| Crystal | Space group | Case | Theory | Remark | Result | lab value |
|---|---|---|---|---|---|---|
| HfNb2S6 | P-31m | - | LDA | - | lowest zone-center optical phonon frequency (negative if imaginary) 102.1 cm⁻¹ | - |
| thortveitite-type yttrium disilicate | - | +1.5% (100) biaxial strain, out-of-plane dimension fixed | r²SCAN | - | lowest zone-center optical phonon frequency (negative if imaginary) 114.2 cm⁻¹; average high-frequency dielectric constant 3.045; isotropically averaged refractive index n(λ → ∞) 1.745 | unstrained Y2Si2O7 (phase not stated): refractive index 1.744 (at 589 nm, greatest principal value) |
| CsNaPH | P3m1 | at 2 GPa | LDA (VWN) | - | theoretical energy gap 1.20 eV | - |
| TiAlC₂ (titanium aluminum carbide) | P4/mmm | - | r²SCAN | - | E_f -0.19 eV/atom | - |
| ScPtAg₂ intermetallic | P4/mmm | under 10 GPa | r²SCAN | - | volume 16.3 Å³/atom | - |
| TaNb5S6 | P-31m | +1% biaxial strain in the (0001) plane | GGA-PBEsol | - | lowest zone-center optical phonon frequency (negative if imaginary) 106.4 cm⁻¹ | - |
| TiTaGe (titanium tantalum germanide) | Pmmn | - | PET-OMAD-S (machine-learned potential) | - | lowest zone-center optical phonon frequency (negative if imaginary) 111.9 cm⁻¹ | - |
| Sr₂MnO₃ (strontium manganese oxide) | C2/m | - | HSE06 | - | volume 14.7 Å³/atom | - |
| BaSr2Ga3 | P-1 | - | r²SCAN | - | Sr–neighbour distance averaged over the 6 closest atoms 3.375 angstrom | - |
| NbRu2Al | Fm-3m | +1.5% biaxial strain in the (001) plane | r²SCAN | - | near-Fermi-level density of states (DOS, window half-width ≈ 0.2 eV) 0.042 states/eV per atom; ΔE vs. the undeformed cell 9.727 meV atom⁻¹; mean biaxial stress (tension positive) 7.006 GPa | - |
| Sn2GeSi5 | P-42m | +1.5% uniaxial strain along [110] | r²SCAN | - | unit-cell parameter a 5.776 angstrom; unit-cell parameter c 5.748 angstrom; ρ_calc 3.901 g cm⁻³; average nearest-neighbor distance 2.450 angstrom; shortest center-to-vertex distance in the Sn coordination polyhedron 2.565 angstrom; longest Sn bond length in the first coordination shell 2.575 angstrom | - |
| ordered BaZr₀.₅Ti₀.₅O₃ | Fm3̄m | -0.75% strain applied along the [111] axis | rigid-ion Morse (force field) | - | volume 13.7 Å³/atom | - |
| ordered YSc₀.₅In₀.₅N₂ | P4/mmm | -1.5% (001) biaxial strain, out-of-plane dimension fixed | r²SCAN | - | average nearest-neighbor distance 2.348 angstrom; shortest center-to-vertex distance in the Y coordination polyhedron 2.348 angstrom; longest Y bond length in the first coordination shell 2.373 angstrom | - |
| γ-CuTi-type AgTi | - | +0.8% strain applied along the [110] axis | PBEsol+DMFT | - | maximum long-time d-shell magnetic moment in the paramagnetic phase 0.071 Bohr magnetons; max. d-shell μ_inst 1.673 Bohr magnetons; quasiparticle mass enhancement factor m*/mb 1.130 | - |
| Ti₂Au intermetallic | I4/mmm | - | SCAN | - | near-Fermi-level density of states (DOS, window half-width ≈ 0.2 eV) 0.418 states/eV per atom; avg. Fermi velocity vF 4.222 10⁵ m/s | - |
| PtNaPO₄ | I4/mcm | - | WC | - | E_f -1.60 eV/atom | - |
| Ga4AsBi3 | I-42m | - | r²SCAN | - | unit-cell parameter a 6.180 angstrom; unit-cell parameter c 12.33 angstrom; ρ_calc 6.915 g cm⁻³; average nearest-neighbor distance 2.587 angstrom; Ga–neighbour distance averaged over the 4 closest atoms 2.678 angstrom | - |
| Ru₃Ni₂Al₅ intermetallic | P2/m | - | GGA-PBEsol | - | θD^el 572.6 K | - |
| gadolinium nickelate | R3̄c | - | r²SCAN | doubtful: the cells may be in different spin or electronic states, so their differences needn't come from the stated change | volume 10.6 Å³/atom | - |
| NiIr₃Co₄ intermetallic | C222 | - | PBEsol+SOC | - | total magnetic moment per atom 0.76 μB/atom | - |
| Ti₃Se₂S₄ | C2/m | - | LDA | - | volume 18.2 Å³/atom | - |
| ScAl5N6 | P-4m2 | +0.8% biaxial strain in the (110) plane | GW (G0W0@r2SCAN) | - | theoretical minimum direct energy gap 4.217 eV | - |
| MnNi₅Sn₂N₂ (manganese nickel tin nitride) | I4/mmm | - | WC | - | total magnetic moment per atom 0.27 μB/atom | - |
| Ca₃Al₄Ga₂ intermetallic | P6̄2m | - | GGA-PBEsol | - | volume 21.2 Å³/atom | - |
| LaTi2Zn | P4mm | - | PET-OMat-S (machine-learned potential) | - | E_f 0.02 eV/atom | - |
| Au₉CdIn₂ intermetallic | P3̄m1 | - | HSE06 | - | theoretical energy gap 0.00 eV | - |
| Ti₅CN₄ | P6̄m2 | - | r²SCAN | - | ρ_calc 5.124 g cm⁻³; average nearest-neighbor distance 2.147 angstrom; unit-cell parameter a 2.915 angstrom; unit-cell parameter c 13.54 angstrom; Ti-site bond length averaged over the 6 nearest neighbours 2.160 angstrom | - |
| CuGa7 | Fm-3m | - | HSE06 | - | K0 62 GPa | - |
| rock-salt gallium telluride | - | - | PET-OMAD-S (machine-learned potential) | - | volume 24.3 Å³/atom | GaTe (C2/m): volume 29.94 Å³/atom (diffraction) |
| K₂Li₄BiAs (potassium lithium bismuth arsenide) | Pmm2 | - | HSE06 | - | volume 26.2 Å³/atom | - |
| ordered Sc₂Se₂.₅S₀.₅ | Fdd2 | - | PET-MAD-S 1.6 (machine-learned potential) | - | K0 50 GPa | - |
| CeCuOS | P4/nmm | - | GGA-PBEsol | - | total magnetic moment per atom 0.24 μB/atom | - |